First-principles data

When Sr3SeTe2 (C2/m) is calculated with DD-PBE0, the theoretical largest gap near E_F is 2.748 eV and the theoretical energy gap between occupied and unoccupied states is 2.748 eV. We ran PBEsol+SOC on an inverse Heusler CoGaMn₂(110) slab (F4̄3m) (4.0 Å thin film) and found that its net magnetization is 2.09 μB/atom. We ran DFT-PBEsol on RhPt2Sn4 (R-3m) and found that its atomic volume is 20.6 Å³ per atom. We ran DFT (LDA) on a film with its surfaces parallel to the (001) planes of RhTa (approximately 11 Å in thickness, {0001}-oriented in the parent hexagonal frame, cobalt in place of the outermost rhodium) and found that its WF is 4.60 eV. When GeIrPr (Pnma) is calculated with GAM, the max. atomic spin moment m_s is 2.187 Bohr magnetons. We ran PBEsol+D3 on CaMgO₈STe (P3m1) and found that its atomic volume is 13.8 Å³ per atom. When an IrNb₃Pt₂(101) slab (P4/mmm) (8.2 Å thin film) is calculated with DFT-PBEsol, the surface energy is 2.93 J/m2. When Ag₅CaMg (I4̄m2) is calculated with DFT-PBEsol, the frequency of the lowest Γ-point optical mode (negative values denote imaginary frequencies) is 62.96 cm⁻¹. When Co₂Ti₃W (P4/mmm) is calculated with r2SCAN+rVV10, the electronic DOS in a window of about ±0.4 eV centered on the Fermi energy is 0.881 states/eV per atom. We ran DFT-HSE06 on Zn substituting for Ga (site 2 of 2) in InGaP2 (P1) (1 in 8) and found that its theoretical largest gap near E_F is 1.817 eV and its theoretical energy gap between occupied and unoccupied states is 0.000 eV. As measured, undoped InGaP2 (alloy, F-43m) has a band gap of 1.9 eV (295 K). When Li substituting for Cu in Ag₅Cu (P3̄m1) (site fraction 1/4) is calculated with rev-vdW-DF2, the electronic DOS in a window of about ±0.4 eV centered on the Fermi energy is 0.254 states/eV per atom. We ran DFT-HSE06 on HfN₄Ti₄ (I4/m) and found that its electronic DOS in a window of about ±0.4 eV centered on the Fermi energy is 0.350 states/eV per atom.